{"formula": "monoclinic BaMn₂O₄", "sg": "#14", "xc": "r²SCAN+U", "ΔHf [eV atom⁻¹]": -2.4}
{"formula": "ZrBi", "sg": "Cmcm", "xc": "r²SCAN+D4", "ΔHf [eV atom⁻¹]": -0.5}
{"formula": "monoclinic ZrSnO₄", "sg": "#13", "xc": "HSEsol", "ΔHf [eV atom⁻¹]": -2.7}
{"formula": "triclinic CsSnS₃", "sg": "#2", "xc": "hybrid DFT (HSE06)", "ΔHf [eV atom⁻¹]": -0.8}
{"formula": "tetragonal MgHf₃N₄", "sg": "#139", "xc": "DFT (r2SCAN)", "ΔHf [eV atom⁻¹]": -1.8}
{"formula": "MnZrO3", "sg": "R-3", "xc": "DFT (r2SCAN)", "ΔHf [eV atom⁻¹]": -2.9}
{"formula": "tetragonal MgCdSe₂", "sg": "#115", "xc": "r²SCAN+rVV10", "ΔHf [eV atom⁻¹]": -1.1}
{"formula": "Li2Sr2Mg15", "sg": "R-3m", "xc": "DFT (r2SCAN)", "ΔHf [eV atom⁻¹]": 0.0}
{"formula": "cubic PuAl₃", "sg": "#221", "xc": "DFT (r2SCAN)", "ΔHf [eV atom⁻¹]": -0.4, "measured": "PuAl3 (9-layer polytype, R-3m): formation enthalpy -180.7 kJ/mol (solution calorimetry)"}
{"formula": "Ga2Si", "sg": "I41/amd", "xc": "DFT (r2SCAN)", "ΔHf [eV atom⁻¹]": 0.4}
{"formula": "tetragonal LaNi₂Si₂", "sg": "#129", "xc": "DFT (r2SCAN)", "ΔHf [eV atom⁻¹]": -0.8}
{"formula": "orthorhombic Sr₃In₃Ga₂", "sg": "#63", "xc": "DFT (r2SCAN)", "ΔHf [eV atom⁻¹]": -0.6}
{"formula": "orthorhombic BaDy₂O₄", "sg": "#62", "xc": "DFT (r2SCAN)", "ΔHf [eV atom⁻¹]": -3.6}
{"formula": "tetragonal Ba₄LaO₅", "sg": "#87", "xc": "DFT (r2SCAN)", "ΔHf [eV atom⁻¹]": -2.8}
{"formula": "rhombohedral barium cyanamide", "xc": "DFT (r2SCAN)", "ΔHf [eV atom⁻¹]": -0.9, "measured": "BaCN2 (phase not stated): formation enthalpy -63.6 kcal/mol (298 K)"}
{"formula": "tetragonal Ag₃SbO₄", "sg": "#91", "xc": "DFT (r2SCAN)", "ΔHf [eV atom⁻¹]": -0.8}
{"formula": "Nb3S4", "sg": "P63/m", "xc": "DFT (r2SCAN)", "ΔHf [eV atom⁻¹]": -1.3}
{"formula": "orthorhombic ScRh₅", "sg": "#65", "xc": "r²SCAN+rVV10", "ΔHf [eV atom⁻¹]": -0.4}
{"formula": "hexagonal Hf₂TaInC₂", "sg": "#194", "xc": "DFT (r2SCAN)", "ΔHf [eV atom⁻¹]": -0.8}
{"formula": "VPd3", "sg": "Pm-3m", "xc": "DFT (r2SCAN)", "ΔHf [eV atom⁻¹]": -0.3}
{"formula": "cubic dysprosium(III) oxide", "xc": "PBE0", "ΔHf [eV atom⁻¹]": -3.7, "measured": "formation enthalpy -1863 kJ/mol (C-type, 298.15 K)"}
{"formula": "Fe4Pt5", "sg": "I4/mmm", "xc": "DFT (r2SCAN)", "ΔHf [eV atom⁻¹]": -0.2}
{"formula": "cubic Lu₂MgS₄", "sg": "#227", "xc": "DFT (r2SCAN)", "ΔHf [eV atom⁻¹]": -2.2}
{"formula": "tetragonal Li₂WS₄", "sg": "#111", "xc": "vdW-DF-cx", "ΔHf [eV atom⁻¹]": -0.8}
{"formula": "Cu2In2SiS6", "sg": "Cc", "xc": "DFT (r2SCAN)", "ΔHf [eV atom⁻¹]": -0.6}
{"formula": "Sr2Rh7P6", "sg": "P-421m", "xc": "r²SCAN+rVV10", "ΔHf [eV atom⁻¹]": -1.0}
{"formula": "Sc5Ga2Sb", "sg": "Cmcm", "xc": "r²SCAN+rVV10", "ΔHf [eV atom⁻¹]": -0.8}
{"formula": "rhodonite (manganese metasilicate)", "xc": "r²SCAN+U", "ΔHf [eV atom⁻¹]": -2.7, "measured": "formation enthalpy -1321.6 kJ/mol (rhodonite, 298.15 K)"}
{"formula": "tetragonal Be₂SeS", "sg": "#115", "xc": "r²SCAN+rVV10", "ΔHf [eV atom⁻¹]": -1.1}
{"formula": "orthorhombic Li₄Th₃Si₄", "sg": "#71", "xc": "DFT (r2SCAN)", "ΔHf [eV atom⁻¹]": -0.6}
{"formula": "orthorhombic ZnBe₂Te₃", "sg": "#44", "xc": "r²SCAN+rVV10", "ΔHf [eV atom⁻¹]": -0.5}
{"formula": "cubic Ca₂HgTl", "sg": "#225", "xc": "DFT (r2SCAN)", "ΔHf [eV atom⁻¹]": -0.6}